[PBEsol] Cu3Pt9Al4 [Amm2, no. 38]: DOS near E_F (about ±0.4 eV) = 0.357 states/eV per atom
[WC] WIr2Co [I4/mmm], spins parallel: DOS near E_F (about ±0.4 eV) = 0.848 states/eV per atom, spin polarization P close to the Fermi level = -13.93 %, largest atomic spin magnetic moment = 1.169 μ_B
[PBEsol] Ni6CuAgGa4 [I4/mmm], +1% biaxial strain in the (100) plane: DOS near E_F (about ±0.4 eV) = 0.509 states/eV per atom, energy relative to the unstrained structure = 2.126 meV/atom, average in-plane normal stress (+ tensile, − compressive) = 2.698 GPa
[AM05] CaMgPb2P4 [Ama2]: DOS near E_F (about ±0.4 eV) = 0.289 states/eV per atom
[r2SCAN] Li3MgRu4Zn4 [Cm, no. 8]: DOS near E_F (about ±0.4 eV) = 0.455 states/eV per atom
[mTASK] Nb7Co6 [R-3m, no. 166]: DOS near E_F (about ±0.4 eV) = 0.947 states/eV per atom
[rVV10] Fe3PbTe2 [P63/mmc, no. 194], fixed Fe3GeTe2 cell: DOS near E_F (about ±0.4 eV) = 0.890 states/eV per atom, spin polarization P close to the Fermi level = -29.21 %, second-order elastic constant C11 = 178.7 GPa, second-order elastic constant C12 = 126.3 GPa, second-order elastic constant C13 = 35.58 GPa, second-order elastic constant C33 = 70.99 GPa
[PBEsol] Ta4WCr3N4 [Amm2, no. 38]: DOS near E_F (about ±0.4 eV) = 0.339 states/eV per atom, polycrystalline shear modulus in the Voigt-Reuss-Hill approximation = 187.8 GPa, E_VRH = 473.1 GPa, ν (Hill average) = 0.260, aggregate compressional wave velocity V_P = 6.473 km s⁻¹, v_t (polycrystal) = 3.686 km s⁻¹
[PBEsol] Ba3CoNb2O9 [P-3m1, no. 164], [0001], [11-20] shear strain component = +2.25%: DOS near E_F (about ±0.4 eV) = 0.226 states/eV per atom, spin polarization P close to the Fermi level = -95.66 %, largest atomic spin magnetic moment = 2.582 μ_B, energy relative to the unstrained structure = 1.272 meV/atom, τ = 1.427 GPa; vs lab value: unstrained Ba3CoNb2O9 (P-3m1): ordered moment 0.97 μB (for Co, 0.24 K, neutron powder diffraction)
[PBEsol] YPt5 [Cm, no. 8], fixed PuPt5 cell: DOS near E_F (about ±0.4 eV) = 0.859 states/eV per atom
[PBEsol] Cr3PtAu4 [P2/m, no. 10], uniaxial [100] strain of +1.2%: DOS near E_F (about ±0.4 eV) = 0.676 states/eV per atom, largest atomic spin magnetic moment = 3.373 μ_B, energy relative to the unstrained structure = 0.811 meV/atom, σ_uniaxial (tensile > 0) = 1.729 GPa
[r2SCAN] HfZrTi2Si8 [Pm, no. 6], ε_biax = -1.6% in the (100) plane: DOS near E_F (about ±0.4 eV) = 0.263 states/eV per atom, energy relative to the unstrained structure = 6.775 meV/atom, average in-plane normal stress (+ tensile, − compressive) = -4.373 GPa
[WC] Ni7Ge2Si2 [P3m1], at 6 GPa: DOS near E_F (about ±0.4 eV) = 0.504 states/eV per atom
[PBEsol] Sn3Ge2Si7 [Cm, no. 8], uniaxial [001] strain of +2.4%: DOS near E_F (about ±0.4 eV) = 0.155 states/eV per atom, energy relative to the unstrained structure = 2.746 meV/atom, σ_uniaxial (tensile > 0) = 1.533 GPa
[r2SCAN] TiV2AlC2 [P63/mmc, no. 194]: DOS near E_F (about ±0.4 eV) = 0.417 states/eV per atom, polycrystalline shear modulus in the Voigt-Reuss-Hill approximation = 148.7 GPa, E_VRH = 357.4 GPa, second-order elastic constant C11 = 391.6 GPa, second-order elastic constant C12 = 101.0 GPa, second-order elastic constant C13 = 112.5 GPa
[HISS] Co [P4132], -3.6% biaxial strain in the (001) plane (remark: doubtful: the cells may be in different spin or electronic states, so their differences needn't come from the stated change): DOS near E_F (about ±0.4 eV) = 0.223 states/eV per atom, spin polarization P close to the Fermi level = -26.35 %, largest atomic spin magnetic moment = 2.009 μ_B; vs lab value: unstrained Co (P63/mmc): ordered moment 1.72 μB (for Co, 0 K, neutron diffraction)